Calculated properties

compound	space group	case	theory	remark	result	experiment
Ca₂Sn₄SeS₅	Cmmm, No. 65	-	HSE06	-	formation energy -0.99 eV per atom	-
CaCu₂Zn₂B	P4/mmm, No. 123	on the lattice of CaRu2Zn2B	HSE06	-	density of states within about 0.2 eV of the Fermi level 0.232 states/eV per atom	-
delafossite YCuO₂	R-3m, No. 166	+1% biaxial strain in the (11-20) plane	DD-RSH-CAM+SOC	-	calculated band gap 4.96 eV	unstrained YCuO2 (phase not stated): optical gap = 3.5 eV
BiCuO₄	Cmmm, No. 65	+1% biaxial strain in the (001) plane, other dimensions held	HISS	doubtful: it relaxed to a cell whose proportions differ from the given one's by over 8%	density of states within about 0.2 eV of the Fermi level 0.156 states/eV per atom; energy relative to the unstrained cell 2.958 meV/atom; mean in-plane stress, positive in tension 4.142 GPa	-
Ta3Cu	Pm-3n	-	LDA	-	volume 15.9 Å³ per atom	-
Sc₆CuAuIn₄	I4/mmm, No. 139	-	PET-MAD-S 1.6 (machine-learned potential)	-	formation energy -0.55 eV per atom	-
SnAgGe	F-43m, No. 216	-	LDA	-	formation energy 0.14 eV per atom	-
Ti₃InN	Pm-3m, No. 221	+1.5% uniaxial strain along [001]	HSE06	-	volume 14.3 Å³ per atom	-
magnesium boronitride	P6₃/mmc, No. 194	+0.5% biaxial strain in the (11-20) plane	HSE06	-	volume 12.4 Å³ per atom	unstrained Mg3BN3 (P63/mmc): volume = 12.46 Å³/atom (diffraction)
CaHgC₄N₄S₄	I-4, No. 82	-	rVV10	-	mean electron effective mass 1.40 electron masses	-
NbCu2Al	P4mm	-	r2SCAN	-	resistivity times mean free path, ρλ (in the basal plane) 11.11 10⁻¹⁶ Ω m²; resistivity times mean free path, ρλ (along c) 15.41 10⁻¹⁶ Ω m²	-
ZnAl₃	P-6m2, No. 187	-	PBEsol	-	lowest optical phonon at the zone centre (negative if imaginary) 49.76 cm⁻¹; resistivity from phonons at 300 K (in the basal plane) 5.098 μΩ cm; resistivity from phonons at 300 K (along c) 4.971 μΩ cm; electron-phonon coupling constant λ 0.565; electrons' mean free path at 300 K 12.40 nm	-
Zr₄FePd	P4/mmm, No. 123	-	PBEsol	-	formation energy -0.29 eV per atom	-
Sn3PbSe2Te2	Fmm2	-	rMS-RPBEl	-	volume 31.2 Å³ per atom	-
Ta2RhRu	P4/mmm	on the lattice of Ta2RhCo	r2SCAN	-	density of states within about 0.2 eV of the Fermi level 0.877 states/eV per atom; mean Fermi velocity 4.536 10⁵ m/s; Drude plasma energy (mean over directions) 7.037 eV; Drude plasma energy (in the basal plane) 7.550 eV; Drude plasma energy (along c) 5.878 eV; resistivity times mean free path, ρλ (mean over directions) 6.096 10⁻¹⁶ Ω m²	-
V4Si3Ge	R3	-	PET-OMAD-S (machine-learned potential)	-	transverse speed of sound in a polycrystal 3.639 km/s; elastic Debye temperature 512.9 K	-